Calculated properties

compound	space group	method	volume per atom [A^3/atom]	experiment
Ti6RuAl	C2/m	r2SCAN	16.2	-
KCoUSe3	Cmcm	r2SCAN+rVV10	26.0	-
Li4AgCu3F12	Im-3	r2SCAN	10.0	-
MnHCO3	P2_1/c	r2SCAN+U+rVV10	10.2	volume = 10.39 Å³/atom (120 K, diffraction)
nickel metaphosphate	C2/c	r2SCAN+U	11.1	-
CuAuSeS3	P21/m	r2SCAN	20.3	-
Pr3Mn2Sb3O14	R-3m	r2SCAN+U	13.2	-
Ga2SnBr6	R3	r2SCAN+rVV10	32.4	-
CuCm2(SO4)2(TeO3)2	P-1	r2SCAN	14.0	-
BaCu5In2	Immm	r2SCAN	19.4	-
Ag2GaS3	Imm2	r2SCAN	21.9	-
Zn2GaTe4	I-42m	r2SCAN+rVV10	29.2	-
Mg3RhPd2	P4/mmm	r2SCAN	15.3	-
GaZrS	P4/nmm	r2SCAN	17.9	-
Sr7Mn4O12	P2_1/c	r2SCAN+U	14.6	volume = 14.66 Å³/atom (diffraction)
Rb2NaPuBr5	Cmc2_1	r2SCAN+U	35.9	-